First-principles data

| compound | space group | system | theory | remark | result | experiment |
|---|---|---|---|---|---|---|
| Y3Fe2Au | P4/mmm | - | DFT (PBEsol) | doubtful: the cell's symmetry or starting geometry may have kept it from a lower structure | volume per atom 20.4 A^3/atom | - |
| HfVO<sub>4</sub> | #12 | +0.8% biaxial strain in the (001) plane | HSE06 hybrid DFT | - | highest spin moment of any atom 1.012 μ_B; energy relative to the unstrained structure 1.436 meV/atom; average in-plane normal stress (+ tensile, − compressive) 2.508 GPa | - |
| gallium orthovanadate | #12 | - | MVS | - | calculated band gap E<sub>g</sub> 2.53 eV | - |
| ordered WSi<sub>1.5</sub>Ge<sub>0.5</sub> | #38 | - | BEEF-vdW | - | DOS within ~0.2 eV of E<sub>F</sub> 0.332 states/eV per atom | - |
| LuZnSn<sub>2</sub> | #129 | - | DFT (PBEsol) | - | DOS within ~0.2 eV of E<sub>F</sub> 0.411 states/eV per atom; Hill shear modulus 34.40 GPa; VRH-averaged elastic modulus E 89.02 GPa; C<sub>11</sub> 114.0 GPa; C<sub>12</sub> 61.21 GPa; C<sub>13</sub> 48.62 GPa | - |
| Zr<sub>3</sub>IrCoNiAl<sub>3</sub> | #190 | - | mBEEF | - | volume per atom 16.0 A^3/atom | - |
| tungsten tetrabromide oxide | #79 | - | rev-vdW-DF2 | - | hole effective mass (harmonic mean over directions) 0.672 m_e | - |
| ScGeBiTe<sub>4</sub> | - | two-dimensional structure, +1.5% biaxial strain in its plane | r2SCAN meta-GGA | doubtful | electron affinity (EA) 5.09 eV | - |
| monoclinic CaGe<sub>2</sub>O<sub>5</sub> | - | at 16 GPa | AM05 | - | electron effective mass 0.37 m_e | - |
| Y<sub>6</sub>IrO<sub>12</sub> | #148 | - | LAK | - | net spin moment 0.16 μB/atom | - |
| Ba2SrSb2 | P-3m1 | - | r2SCAN meta-GGA | - | volume per atom 43.1 A^3/atom | - |
| BaVO<sub>2</sub>H | #123 | - | SCAN+rVV10 | - | volume per atom 12.4 A^3/atom | - |
| NbAl6 | C2/m | -1.6% uniaxial strain along [001] | r2SCAN meta-GGA | - | volume per atom 16.2 A^3/atom | - |
| TiNi<sub>2</sub>Ga | #123 | -0.8% biaxial strain in the (001) plane | PET-OMat-S (machine-learned potential) | - | volume per atom 13.0 A^3/atom | unstrained TiNi2Ga (Fm-3m): volume 12.71 Å³/atom (diffraction) |
| BaAuN | #15 | - | DFT (PBEsol) | - | formation enthalpy -0.41 eV atom⁻¹ | - |
| LiLa<sub>2</sub>FeO<sub>6</sub> | #148 | +0.75% uniaxial strain along [0001] | LDA+U | not the ground state | electron effective mass 1.39 m_e | - |
| Co<sub>2</sub>NiAl<sub>5</sub> | #166 | - | MACE-MPA-0 (machine-learned potential) | - | Hill shear modulus 47.61 GPa; VRH-averaged elastic modulus E 126.7 GPa; C<sub>11</sub> 207.0 GPa; C<sub>12</sub> 111.2 GPa; C<sub>13</sub> 74.99 GPa; C<sub>33</sub> 194.4 GPa | - |
| AsSF | #4 | - | HISS | - | calculated minimum direct band gap 3.465 eV; hole effective mass (harmonic mean over directions) 1.025 m_e | - |
| MgGaAlSe<sub>2</sub>TeS | #1 | P1 order with 67% unlike pairs | B1WC | - | calculated band gap E<sub>g</sub> 2.74 eV | - |
| RuZr2N | Immm | - | MACE-MPA-0 (machine-learned potential) | - | formation enthalpy -0.68 eV atom⁻¹ | - |
| C<sub>10</sub>H<sub>4</sub>Bi<sub>2</sub>S<sub>2</sub> | #14 | +1% biaxial strain in the (001) plane | PBEsol+D3(BJ) | - | calculated band gap E<sub>g</sub> 0.00 eV | - |
| NbCu<sub>2</sub> | #139 | on the lattice of MoCu2 | r2SCAN meta-GGA | - | mean NN distance 2.511 angstrom; average nearest-neighbor distance at the 12-coordinate Nb site 2.691 angstrom | - |
| Ga8P7Sb | I-42m | - | mTASK | - | calculated band gap E<sub>g</sub> 2.14 eV | - |
| PbHgS<sub>2</sub> | #123 | - | HSE06 hybrid DFT | doubtful: it includes the strain energy of another functional's geometry | formation enthalpy -0.23 eV atom⁻¹ | - |
| Cu<sub>3</sub>AgGa<sub>2</sub>Al<sub>2</sub>Te<sub>8</sub> | #5 | +1.6% biaxial strain in the (001) plane | PBEsol0 | - | calculated minimum direct band gap 1.464 eV | - |
| ScGaF6 | R-3 | - | DFT (PBEsol) | - | volume per atom 13.9 A^3/atom | - |
| Ba<sub>2</sub>MnZn<sub>2</sub>As<sub>2</sub>O<sub>2</sub> | #139 | no spin | DFT (PBEsol) | - | volume per atom 18.3 A^3/atom | - |
| Ga<sub>6</sub>PAs<sub>5</sub> | #5 | +1% uniaxial strain along [100] | DFT-LDA | - | electron effective mass 0.02 m_e | - |
| YAlGeO<sub>5</sub> | #55 | - | DFT (PBEsol) | doubtful | hole effective mass (harmonic mean over directions) 1.311 m_e | - |
| VTa<sub>2</sub>Si<sub>2</sub> | #127 | - | r2SCAN-L | - | DOS within ~0.2 eV of E<sub>F</sub> 0.675 states/eV per atom | - |
| Ti6Ga2C | I4/mmm | on the lattice of V6Ga2C | DFT (PBEsol) | - | calculated band gap E<sub>g</sub> 0.00 eV | - |
| Zn2SnMg2Se5 | I4mm | - | HSE06 hybrid DFT | - | DOS within ~0.2 eV of E<sub>F</sub> 0.111 states/eV per atom | - |